Computed values

We ran HSE06+D3 on LaBrI2 in No. 63 (+1.5% biaxial strain in the (010) plane) (remark: without LO-TO splitting) and found that its ω_max(Γ) is 162 1/cm.
When Cd3Mg3S5Te in No. 156 is calculated with PBEsol (remark: without LO-TO splitting), the ω_max(Γ) is 374 1/cm.
We ran PBEsol on intermetallic ScAgCuIn in No. 216 (+2% biaxial strain in the (001) plane, other dimensions held) (remark: without LO-TO splitting) and found that its ω_max(Γ) is 202 1/cm.
We ran PBEsol on zinc-blende InP in No. 216 (+1.6% uniaxial strain along [110]) (remark: without LO-TO splitting) and found that its ω_max(Γ) is 296 1/cm. When unstrained InP (zincblende, F-43m) is measured, the highest zone-centre phonon is 308.2 cm⁻¹ (4.2 K, quoted from earlier work).
We ran LDA on thallium tantalum telluride (Tl3TaTe4) in No. 217 (remark: without LO-TO splitting) and found that its ω_max(Γ) is 223 1/cm.
We ran SevenNet-0 (machine-learned potential) on vanadium iron oxide (VFeO3) in No. 146 (remark: without LO-TO splitting) and found that its ω_max(Γ) is 461 1/cm.
We ran HISS on lithium ruthenium silicide (LiRu2Si) in No. 225 (on the lattice of LiCo2Si) (remark: without LO-TO splitting) and found that its ω_max(Γ) is 671 1/cm.
We ran PBEsol on silver lithium iodide (Ag4LiI5) in No. 166 (on the lattice of Na4LiI5) (remark: without LO-TO splitting) and found that its ω_max(Γ) is 183 1/cm.
We ran PBEsol on HfNiSi4 in R-3m (remark: without LO-TO splitting) and found that its ω_max(Γ) is 416 1/cm.
When intermetallic Mg2AuIn in No. 225 is calculated with MACE-MPA-0 (machine-learned potential) (remark: without LO-TO splitting), the ω_max(Γ) is 200 1/cm.
When intermetallic TiNb5 in No. 65 (at 5 GPa) is calculated with PBEsol (remark: without LO-TO splitting), the ω_max(Γ) is 233 1/cm.
When intermetallic Sc2AgSn in No. 225 is calculated with PET-OMAD-S (machine-learned potential) (remark: without LO-TO splitting), the ω_max(Γ) is 211 1/cm.
When Sn3Si7 in I-4m2 (-1.5% biaxial strain in the (001) plane) is calculated with SevenNet-0 (machine-learned potential) (remark: doubtful: it relaxed to a cell whose proportions differ from the given one's by over 8%; without LO-TO splitting), the ω_max(Γ) is 435 1/cm.
When HfTi2Fe3Al6 in Imm2 is calculated with PBEsol (remark: without LO-TO splitting), the ω_max(Γ) is 421 1/cm.
When Al3As2Sb in No. 119 (+1.5% biaxial strain in the (110) plane) is calculated with PBEsol (remark: without LO-TO splitting), the ω_max(Γ) is 362 1/cm.
We ran r2SCAN on ordered Mg0.25Cd0.25Hg0.5Te in No. 111 (remark: without LO-TO splitting) and found that its ω_max(Γ) is 244 1/cm.
When intermetallic Ta4Cr3 in No. 191 (+3.6% uniaxial strain along [0001], other dimensions held) is calculated with PET-OMat-S (machine-learned potential) (remark: without LO-TO splitting), the ω_max(Γ) is 302 1/cm.
We ran PBEsol on Pt7Ni2 in P-31m (remark: without LO-TO splitting) and found that its ω_max(Γ) is 215 1/cm.
We ran HSE06+D3(BJ) on C4F12P2 in No. 2 (at 0.5 GPa) (remark: without LO-TO splitting) and found that its ω_max(Γ) is 1235 1/cm.
When Au2BrI in P-421m (+0.5% uniaxial strain along [110]) is calculated with rVV10 (remark: without LO-TO splitting), the ω_max(Γ) is 213 1/cm.
We ran rVV10 on SnZr2Se3S3 in No. 1 (remark: without LO-TO splitting) and found that its ω_max(Γ) is 307 1/cm.
When intermetallic BaCaNi in No. 11 is calculated with r2SCAN (remark: without LO-TO splitting), the ω_max(Γ) is 184 1/cm.
We ran PET-OMat-S (machine-learned potential) on Ca2Cu2Ge2C in C2/m (remark: without LO-TO splitting) and found that its ω_max(Γ) is 750 1/cm.
We ran PET-OMAD-S (machine-learned potential) on cadmium mercury beryllium telluride (CdHg2Be2Te5) in No. 160 (remark: without LO-TO splitting) and found that its ω_max(Γ) is 474 1/cm.
When CdPbSSe in R3m is calculated with r2SCAN (remark: without LO-TO splitting), the ω_max(Γ) is 230 1/cm.
When BaHgAsH in No. 129 is calculated with r2SCAN (remark: without LO-TO splitting), the ω_max(Γ) is 772 1/cm.
We ran r2SCAN on intermetallic Cu5Ni in No. 123 (remark: without LO-TO splitting) and found that its ω_max(Γ) is 273 1/cm.
We ran r2SCAN on Ga2GeS in R-3m (remark: without LO-TO splitting) and found that its ω_max(Γ) is 176 1/cm.
When platinum telluride (Pt2Te) in No. 194 is calculated with CHGNet 0.3.0 (machine-learned potential) (remark: without LO-TO splitting), the ω_max(Γ) is 163 1/cm.
When stannite-type Cu2CdSiTe4 (-3% uniaxial strain along [100], other dimensions held) is calculated with HSE06 (remark: without LO-TO splitting), the ω_max(Γ) is 380 1/cm.
We ran rVV10 on Zr3SSeTe4 in P3m1 (-1% biaxial strain in the (0001) plane) (remark: without LO-TO splitting) and found that its ω_max(Γ) is 272 1/cm.
We ran PBEsol on indium gallium aluminum arsenide (In3GaAl3As7) in No. 160 (remark: without LO-TO splitting) and found that its ω_max(Γ) is 369 1/cm.